Compound  Symmetry  Case  Functional  Remark  Result  lab value
AlGaO3  C2/c  -  hybrid DFT (HSE06)  -  calculated energy gap 4.9 eV  AlGaO3 (alloy, R-3c): band gap = 6.45 eV (film, XPS energy-loss onset)
tetragonal HfMoO9Ti  P4mm  on the lattice of TiMoIrO9  hybrid DFT (HSE06)  doubtful: it relaxed to a cell whose proportions differ from the given one's by over 8%  total magnetic moment per atom 0.3 μB/atom  -
hexagonal AsBaCs  P-62m  -  DFT (r2SCAN)  -  enthalpy of formation -0.7 eV/atom  -
HgI  I4/mmm  -  HSE06+D3  -  calculated lowest direct bandgap 2.760 eV; reciprocal of the direction-averaged inverse hole effective mass 0.664 m₀  -
orthorhombic CsHg2InTe4  I222  -  PET-OMat-S (machine-learned potential)  without LO-TO splitting  highest optical phonon frequency at Γ 187 cm⁻¹  -
rhombohedral S3SeW2  R3m  -  r²SCAN+D3(BJ)  -  enthalpy of formation -0.9 eV/atom  -
tetragonal Al3Co2Fe2Si  P4/mmm  +1% uniaxial strain along [001]  DFT (PBEsol)  -  unit-cell edge length a 2.804 Å; lattice parameter c 11.34 Å; ρ 6.302 g/cm3; average nearest-neighbor distance ⟨dNN⟩ 2.402 Å; shortest Fe–neighbor distance in the first coordination shell 2.417 Å; distance from Fe to its farthest first-shell neighbor 2.459 Å  -
trigonal GeSb4Se7  P-3m1  at 8 GPa  vdW-DF-cx  -  calculated energy gap 0.0 eV  -
BaHTeI  P63mc  -  SevenNet-0 (machine-learned potential)  without LO-TO splitting  highest optical phonon frequency at Γ 2130 cm⁻¹  -
trigonal Mg2O3Ta  P-3m1  -  DFT (PBEsol)  -  K0 207 GPa  -
tetragonal La5Se4Ti  I4/m  -  hybrid DFT (HSE06)  -  total magnetic moment per atom 0.6 μB/atom  -
tetragonal CrPd6Rh  P4/mmm  -  DFT (r2SCAN)  not the ground state; doubtful  c13 150.6 GPa; c33 235.4 GPa; c44 93.45 GPa; highest spin moment of any atom 3.542 μB; Poisson's ratio (Hill) 0.332; speed of sound (longitudinal, polycrystalline) 4.930 km/s  -
Zr3C  P6322  -  DFT (PBEsol)  -  minimum optical phonon frequency ω_min at the Γ point (imaginary modes negative) 63.33 cm⁻¹  -
Nb2MoWS6Se2  P1  -3% biaxial strain in the (001) plane  GFN1-xTB (tight binding)  -  DOS near EF (about ±0.4 eV) 0.551 states/eV per atom; total energy per atom referenced to zero strain 11.45 meV per atom; half-trace of the in-plane stress tensor (compression negative) -4.577 GPa  -
rhombohedral AgCa2Cl6Li  R3  at 0.5 GPa  DFT (r2SCAN)  -  median energy of optical transitions 9.758 eV  -
tetragonal CoNi2Ru5  I4/mmm  at 4 GPa  PET-OMat-S (machine-learned potential)  -  volume 13 Å3/atom  -